Nb₂FeB₂ in #127
functional: DFT-r2SCAN
density of states N(E) averaged over approximately EF ± 0.4 eV: 0.353 states/eV per atom
spin polarization near the Fermi level: 6.54 %
maximum site-projected spin moment: 2.333 μ_B

HfZrNb2Se6Te2 in Pm
functional: DFT-HSE06
density of states N(E) averaged over approximately EF ± 0.4 eV: 0.404 states/eV per atom

FePt₄ in #166
functional: DFT-PBEsol
density of states N(E) averaged over approximately EF ± 0.4 eV: 1.111 states/eV per atom
spin polarization near the Fermi level: -2.47 %
maximum site-projected spin moment: 2.944 μ_B

ScV₂Ga₄ in #139, Vac_Ga× center, 28-atom cell
functional: HSE12
density of states N(E) averaged over approximately EF ± 0.4 eV: 0.379 states/eV per atom

Co₂NiCuAl₄ in #123, Hᵢ× center, 32-atom cell
functional: DFT (LDA)
density of states N(E) averaged over approximately EF ± 0.4 eV: 0.530 states/eV per atom
spin polarization near the Fermi level: -4.20 %
total spin magnetic moment of the cell: 1.582 μ_B
maximum site-projected spin moment: 0.279 μ_B

Co₉B₂Si₄ in #121, V_Co× center (4-fold site), 30-atom cell
functional: DFT-HSE06
density of states N(E) averaged over approximately EF ± 0.4 eV: 0.196 states/eV per atom
spin polarization near the Fermi level: 5.78 %
total spin magnetic moment of the cell: 15.21 μ_B
maximum site-projected spin moment: 1.469 μ_B

In₂GaTe₂Se in #107
functional: DFT-HSE06
density of states N(E) averaged over approximately EF ± 0.4 eV: 0.385 states/eV per atom

CuAlTiS₄ in #74, Tiᵢ× center, 28-atom cell
functional: mTASK
density of states N(E) averaged over approximately EF ± 0.4 eV: 0.350 states/eV per atom

Y₅Sn₃ in #193
functional: BEEF-vdW
density of states N(E) averaged over approximately EF ± 0.4 eV: 0.704 states/eV per atom

CoRh₁₅Al₁₆ in #225
functional: HISS
density of states N(E) averaged over approximately EF ± 0.4 eV: 0.180 states/eV per atom

WC-type niobium nitride, Lu_Nb center, 1 in 18
functional: DFT-HSE06
density of states N(E) averaged over approximately EF ± 0.4 eV: 0.212 states/eV per atom

Sr₂InSn in #225, V_Sr× center, 32-atom cell
functional: DFT-r2SCAN
density of states N(E) averaged over approximately EF ± 0.4 eV: 0.563 states/eV per atom

AgTlO₂ in #166
functional: DFT-HSE06
density of states N(E) averaged over approximately EF ± 0.4 eV: 0.079 states/eV per atom
Hill-averaged shear modulus GH: 22.01 GPa
VRH-averaged elastic modulus E: 61.81 GPa
c11: 136.7 GPa
c12: 76.89 GPa
c13: 78.82 GPa

V₆MoAl in #200, In_Al center, 1 in 4
functional: DFT-r2SCAN
density of states N(E) averaged over approximately EF ± 0.4 eV: 1.006 states/eV per atom

SnGe₅ in #25, Ge_Sn× center, 24-atom cell
functional: r2SCAN+SOC
density of states N(E) averaged over approximately EF ± 0.4 eV: 0.037 states/eV per atom

A15 V₃Al, Mo_Al center, 25% Mo
functional: WC
density of states N(E) averaged over approximately EF ± 0.4 eV: 1.210 states/eV per atom
total spin magnetic moment of the cell: 0.004 μ_B
maximum site-projected spin moment: 0.000 μ_B

NiPtLi₁₂ in #10
functional: DFT-r2SCAN
density of states N(E) averaged over approximately EF ± 0.4 eV: 0.383 states/eV per atom

Ti₈GaC₄ in #87, Oᵢ× center, 26-atom cell
functional: HLE17
density of states N(E) averaged over approximately EF ± 0.4 eV: 0.662 states/eV per atom

NaCoF₃ in #63
functional: DFT-PBEsol
density of states N(E) averaged over approximately EF ± 0.4 eV: 0.674 states/eV per atom
spin polarization near the Fermi level: -99.79 %
maximum site-projected spin moment: 2.611 μ_B
measured: NaCoF3 (Pnma): ordered moment = 2.89 μB (for Co, at 4 K, by neutron diffraction, on a powder)

La₂Rh₃PdSn₂ in #156
functional: LAK
density of states N(E) averaged over approximately EF ± 0.4 eV: 0.544 states/eV per atom

MgZn2-type YbOs₂, V_Os× center (6-fold site), 36-atom cell
functional: DFT-PBEsol
density of states N(E) averaged over approximately EF ± 0.4 eV: 3.094 states/eV per atom

Mo₂GaC MAX phase in #194
functional: DFT-HSE06
density of states N(E) averaged over approximately EF ± 0.4 eV: 0.443 states/eV per atom

Ni2AuGa in P4/mmm, neutral Au vacancy, 32-atom cell
functional: DFT-HSE06
density of states N(E) averaged over approximately EF ± 0.4 eV: 0.364 states/eV per atom

Ba2PdAuAl4 in Amm2
functional: DFT-r2SCAN
density of states N(E) averaged over approximately EF ± 0.4 eV: 0.469 states/eV per atom

Y2Co3ZnGe4 in P-4m2, neutral Zn-on-Y antisite, 30-atom cell
functional: DFT-PBEsol
density of states N(E) averaged over approximately EF ± 0.4 eV: 0.685 states/eV per atom
spin polarization near the Fermi level: -7.47 %
total spin magnetic moment of the cell: 1.246 μ_B
maximum site-projected spin moment: 0.526 μ_B

Y₃AlN in #63, V_Y× center (15-fold site), 30-atom cell
functional: DFT-PBEsol
density of states N(E) averaged over approximately EF ± 0.4 eV: 0.707 states/eV per atom

LaScPd₂ in #123, V_La× center, 32-atom cell
functional: optPBE-vdW
density of states N(E) averaged over approximately EF ± 0.4 eV: 0.776 states/eV per atom

Hf₂Zr₄Pt₃AuNi₂Al₆ in #8
functional: r2SCAN+rVV10
density of states N(E) averaged over approximately EF ± 0.4 eV: 0.405 states/eV per atom

ZrMoN₂ in #187, S_N center (next to 3 Mo and 2 Zr), 1 in 16
functional: rVV10
density of states N(E) averaged over approximately EF ± 0.4 eV: 0.482 states/eV per atom

La₉Ga₄ in #87
functional: DFT-PBEsol
density of states N(E) averaged over approximately EF ± 0.4 eV: 1.082 states/eV per atom

Hf₆IrSb₂ in #157
functional: DFT-HSE06
density of states N(E) averaged over approximately EF ± 0.4 eV: 0.438 states/eV per atom

Ti2NbMo3N6 in R3
functional: DFT-HSE06
density of states N(E) averaged over approximately EF ± 0.4 eV: 0.273 states/eV per atom